Q: What does DFT-r2SCAN give for NiPt<sub>3</sub>Al<sub>4</sub> [R3, No. 146]?
A: The orbital-resolved DOS at E<sub>F</sub> for Ni 3d (eV⁻¹ per Ni atom) is 0.28, the orbital-resolved DOS at E<sub>F</sub> for Pt 5d (eV⁻¹ per Pt atom) is 0.11 and the orbital-resolved DOS at E<sub>F</sub> for Al 3p (eV⁻¹ per Al atom) is 0.13.

Task: estimate the r2SCAN+rVV10 result for NaCdInCl6 [P-31c].
Answer: average volume per atom 25.0 Å³/atom

Task: estimate the DFT-r2SCAN result for Hf<sub>2</sub>RhPd<sub>5</sub> [Pbam, No. 55].
Answer: intraband plasma frequency 3.62 eV, v<sub>F</sub>,rms 4.28 ×10⁵ m/s, electrical resistivity times electron MFP 19.5 ×10⁻¹⁶ Ω m², lowest plasma frequency ω<sub>p</sub> 3.41 eV, Drude plasma energy (maximum over directions) 3.78 eV and best-axis ρλ 18.3 ×10⁻¹⁶ Ω m²

Task: estimate the DFT-r2SCAN result for Pt9CuAl2 [P4/mmm].
Answer: reflection dip wavelength λ<sub>dip</sub> 700 nm and dip reflectance 58 %

Task: estimate the r2SCAN shifted to the HSE06 gap result for Pb<sub>2</sub>ZrTiO<sub>6</sub> (PZT 50/50) [Cc, No. 9].
Answer: E<sub>onset</sub> (direct absorption, α = 1/μm) 4.00 eV, computed optical absorption onset relative to E<sub>g</sub> 0.17 eV, E<sub>onset</sub> (direct absorption, α = 10/μm) 4.53 eV, direct optical absorption coefficient α at λ = 589 nm 0.00 per μm and ideal PCE at 0.5 μm absorber thickness (direct transitions only) 0.0 %

Task: estimate the DFT-r2SCAN result for LiPtF6 [R-3].
Answer: Fermi-level density of states 0.54 per eV per atom

Q: What does r2SCAN+rVV10 give for Tl2IBr [P4/mmm]?
A: The average volume per atom is 39.3 Å³/atom.

Q: What does r2SCAN+rVV10 give for C<sub>16</sub>H<sub>12</sub>F<sub>6</sub>N<sub>2</sub>O<sub>2</sub>Pd [P-1, No. 2]?
A: The 2p orbital population per C atom (occupied states) is 2.5, the carbon 2p band centre (filled states only, valence band top at zero) is -5.59 eV, the 2p orbital population per O atom (occupied states) is 4.6, the oxygen 2p band centre (filled states only, valence band top at zero) is -4.57 eV, the 2p orbital population per F atom (occupied states) is 5.1 and the fluorine 2p band centre (filled states only, valence band top at zero) is -6.52 eV.

Q: What does DFT-r2SCAN give for UAsSe [P4/nmm, No. 129]?
A: The intraband plasma frequency is 3.90 eV, the v<sub>F</sub>,rms is 5.08 ×10⁵ m/s, the electrical resistivity times electron MFP is 29.1 ×10⁻¹⁶ Ω m², the lowest plasma frequency ω<sub>p</sub> is 0.41 eV, the Drude plasma energy (maximum over directions) is 4.77 eV and the best-axis ρλ is 19.9 ×10⁻¹⁶ Ω m².

Task: estimate the r2SCAN+rVV10 shifted to the HSE06 gap result for RbLi2VSe4 [I-42m].
Answer: static refractive index n(0) 2.47, optical dielectric constant 6.12, refractive index at a wavelength of 589 nm 3.18, zero-frequency electronic birefringence Δn(0) 0.040, birefringence at a wavelength of 589 nm 0.017 and E<sub>onset</sub> (direct absorption, α = 1/μm) 1.85 eV

Task: estimate the r2SCAN+rVV10 result for (H5O2)2(SO4) [P-421c].
Answer: average volume per atom 8.8 Å³/atom
As measured, (H5O2)2(SO4) (P-421c) has a volume of 9.36 Å³/atom (diffraction).

Q: What does r2SCAN+U give for NaYMnWO<sub>6</sub> [P2<sub>1</sub>, No. 4]?
A: The electric field gradient V<sub>zz</sub> at Na is -0.71 ×10²¹ V/m², the sodium electric field gradient (EFG) asymmetry parameter is 0.88, the magnitude of the Na quadrupole coupling constant is 1.77 MHz, the highest-frequency Na NQR line is 0.995 MHz, the electric field gradient V<sub>zz</sub> at Y is -5.63 ×10²¹ V/m² and the yttrium electric field gradient (EFG) asymmetry parameter is 0.43.